When Ga2Al2GeO8 (C2/m, monoclinic) (+1.2% uniaxial strain along [001]) is calculated with GGA-PBE, the V/N is 11.0 Å^3/atom.
When face-centered cubic Ru is calculated with DFT-LDA, the V/N is 13.1 Å^3/atom. Experimentally, Ru (P63/mmc) has a volume of 13.57 Å³/atom (diffraction).
When Fe8Co7Ni (P4/mmm, tetragonal) (-3% biaxial strain in the (001) plane) is calculated with PET-OMat-S (machine-learned potential), the V/N is 11.3 Å^3/atom.
When cubic perovskite PbZrO3 is calculated with WC, the V/N is 14.1 Å^3/atom. In experiments on PbZrO3 (Pbam), the volume is 14.25 Å³/atom (300 K, diffraction).
We ran optB88-vdW on Sn6S5Se (Amm2, orthorhombic) and found that its V/N is 26.0 Å^3/atom.
When WAg (Cmmm) is calculated with GGA-PBEsol, the V/N is 16.1 Å^3/atom.
We ran GGA-PBEsol on marcasite-type OsP2 (Pnnm, orthorhombic) (+2% uniaxial strain along [100]) and found that its V/N is 14.7 Å^3/atom. In experiments on unstrained OsP2 (Pnnm), the volume is 14.45 Å³/atom (120 K, diffraction).
We ran DFT-LDA on B2NP (R3m, rhombohedral) and found that its V/N is 8.6 Å^3/atom.
We ran PBE+U on MgLaCrO4 (P4/nmm) and found that its V/N is 12.2 Å^3/atom.
We ran r²SCAN on rock salt RbBr (Fm-3m, cubic) and found that its V/N is 41.5 Å^3/atom. In the lab, RbBr (Fm-3m) shows a volume of 40.65 Å³/atom (diffraction).
We ran SevenNet-0 (machine-learned potential) on MnFe2Ni9 (P-3m1, trigonal) (-0.75% biaxial strain in the (0001) plane) and found that its V/N is 11.0 Å^3/atom.
When Hf3TiB4 (Cmmm, orthorhombic) is calculated with MACE-MPA-0 (machine-learned potential), the V/N is 13.7 Å^3/atom.
When MoSiC2 (P3m1, trigonal) is calculated with GGA-PBE, the V/N is 11.7 Å^3/atom.
We ran MACE-MPA-0 (machine-learned potential) on cubic pyrochlore Sc2Ge2O7 (+0.8% biaxial strain in the (111) plane) and found that its V/N is 10.5 Å^3/atom.
When Li3Ag3Sn2 (Pmm2, orthorhombic) (-2% biaxial strain in the (001) plane) is calculated with GGA-PBE, the V/N is 18.0 Å^3/atom.
We ran GGA-PBEsol on ScAuSi (P-6m2) (-1% biaxial strain in the (0001) plane) and found that its V/N is 17.1 Å^3/atom. In experiments on unstrained ScAuSi (P-6m2), the volume is 17.42 Å³/atom (diffraction).
When Ge2SbAuO5 (P3m1, trigonal) is calculated with rev-vdW-DF2, the V/N is 15.5 Å^3/atom.
When CdMg4Se5 (I-4m2, tetragonal) is calculated with PET-MAD-S 1.6 (machine-learned potential), the V/N is 26.8 Å^3/atom.
When Pb2HfTiO6 (Pmm2) (+1% biaxial strain in the (100) plane) is calculated with SevenNet-0+D3(BJ) (machine-learned potential), the V/N is 13.8 Å^3/atom.
When cubic K2SnCl6 (Fm-3m) is calculated with GGA-PBE, the V/N is 29.5 Å^3/atom. In the lab, it shows a volume of 27.45 Å³/atom (diffraction).
When Na2PtO3 (Fddd, orthorhombic) is calculated with PET-MAD-S 1.6 (machine-learned potential), the V/N is 11.1 Å^3/atom. In the lab, it shows a volume of 11.17 Å³/atom (diffraction).
When MnFePtNi (Pmmm, orthorhombic) (+1% biaxial strain in the (100) plane) is calculated with MACE-MPA-0 (machine-learned potential) (remark: not the ground state), the V/N is 13.2 Å^3/atom.
When Zn5S4Te (I-4m2, tetragonal) is calculated with PET-OMAD-S (machine-learned potential), the V/N is 20.8 Å^3/atom.
We ran rigid-ion Morse (force field) on Sn3SiO8 (Cmmm, orthorhombic) (+2% biaxial strain in the (100) plane) and found that its V/N is 11.3 Å^3/atom.